Computed values

We ran MACE-MPA-0 (machine-learned potential) on ordered SrHf0.5Ti0.5O3 (Pmm2) and found that its lowest zone-center optical phonon frequency (negative if imaginary) is -160.0 cm^-1.
When Sc2BiAlO6 (R3) (+2% uniaxial strain along [0001]) is calculated with WC, the volume per atom is 12.0 Å³ per atom.
We ran PET-OMAD-S (machine-learned potential) on GaSbAs2 (P-4m2) and found that its volume per atom is 27.1 Å³ per atom.
In the lab, In (I4/mmm) shows a volume of 26.14 Å³/atom (diffraction). We ran PBE on bcc In (started as I4/mmm) (remark: doubtful) and found that its volume per atom is 27.5 Å³ per atom.
We ran r2SCAN on In2GaP3 (Imm2) (+6.75% shear strain between [010] and [001]) (remark: without LO-TO splitting) and found that its maximum zone-center phonon frequency (no LO-TO splitting) is 370 cm^-1.
In the lab, Fe0.5Ni0.5 (alloy, Fm-3m) shows a saturation moment per atom of 1.69 μB (experimental value quoted from Swartzendruber et al.). We ran PBE on NiFe (R-3m) and found that its net magnetic moment μ is 1.56 μB per atom.
We ran rigid-ion Morse (force field) on TiSiO4 (P321) (remark: without LO-TO splitting) and found that its maximum zone-center phonon frequency (no LO-TO splitting) is 1064 cm^-1.
We ran optB88-vdW on rock-salt ZrN (+0.75% uniaxial strain along [001]) (remark: without LO-TO splitting) and found that its maximum zone-center phonon frequency (no LO-TO splitting) is 480 cm^-1.
We ran r2SCAN on ordered AlP0.5Sb0.5 (R3m) (at 2 GPa) and found that its lowest zone-center optical phonon frequency (negative if imaginary) is 76.25 cm^-1.
When Cr3Mn3Bi2 (P-6m2) is calculated with MACE-MPA-0 (machine-learned potential), the lowest zone-center optical phonon frequency (negative if imaginary) is 61.69 cm^-1.
We ran PBE on VTa2NbN4 (P3m1) (at 3 GPa) and found that its N(E) within ~0.2 eV of E_F is 0.352 states/eV per atom.
We ran PET-MAD-S 1.6 (machine-learned potential) on TiWCB (R3m) and found that its single-crystal elastic constant C44 is 193.2 GPa, its ν_H is 0.231, its v_L (polycrystal) is 6.819 km s⁻¹, its shear sound speed (polycrystalline) is 4.033 km s⁻¹ and its Debye temperature from elastic constants is 604.1 K.
We ran PBEsol on Ru3PtPdNi (Pmm2) and found that its N(E) within ~0.2 eV of E_F is 1.542 states/eV per atom.
We ran PBE on Cd6MgSeTe6 (Cm) and found that its ΔH_f is -0.54 eV atom⁻¹.
We ran PBEsol on Li2ScSbS4 (C2/m) and found that its hole conductivity effective mass (directional harmonic mean) is 0.576 m0.
As measured, Rb2PdC2 (P-3m1) has a volume of 26.30 Å³/atom (diffraction). We ran PBE on Rb2PdC2 (P-3m1) and found that its volume per atom is 27.4 Å³ per atom.